SbI3 (antimony triiodide) (space group P-31m, no. 162) by PBE+D3(BJ) → lowest q = 0 optical phonon frequency ν_opt (minus sign if imaginary) 37.10 1/cm, average electronic part of the relative permittivity 7.639, n_avg (long-wavelength limit, mean over directions) 2.764 [lab value: SbI3 (R-3): electronic permittivity = 5.3 (in the basal plane), refractive index = 2.78 (at 589 nm, 298 K)]
ZnCdSSe (space group P3m1, no. 156) by PET-OMAD-S (machine-learned potential) → average volume per atom 23.5 Å³ per atom
TiSiO4 (titanium orthosilicate) (space group P2, no. 3), uniaxial strain ε = +1.5% along [010] by SevenNet-0 (machine-learned potential) → energy relative to the unstrained structure 0.757 meV/atom, uniaxial stress (+ tensile, − compressive) 0.957 GPa
Tl2GaIn2Sb5 (space group Imm2, no. 44) by MACE-MPA-0 (machine-learned potential) → VRH shear modulus G 15.79 GPa, Hill Young's modulus EH 41.95 GPa, Poisson's ratio (Voigt–Reuss–Hill average) 0.328, polycrystalline longitudinal elastic wave velocity vl 3.166 km s⁻¹, S-wave velocity of the polycrystalline material 1.601 km s⁻¹, Debye temperature from elastic constants 162.6 K
Ni (nickel) (space group Fm-3m, no. 225), magnetic moments reversed on every other (001) plane by RPBE (remark: doubtful) → D(E) averaged from about 0.4 eV below to about 0.4 eV above EF 2.180 states/eV per atom
PbSn2Nd (space group P4/mmm, no. 123) by LAK (remark: doubtful) → mean magnitude of the group velocity on the Fermi surface 2.911 10⁵ m/s
GeSiO4 (space group P21, no. 4) by PBEsol → minimum first-shell distance around Si 1.619 Å, first-shell Si bond distance (max.) 1.631 Å
m-Ni4B3, +3% equibiaxial strain in (100) by PBE → D(E) averaged from about 0.4 eV below to about 0.4 eV above EF 0.445 states/eV per atom, energy relative to the unstrained structure 14.27 meV/atom, average in-plane normal stress (+ tensile, − compressive) 8.618 GPa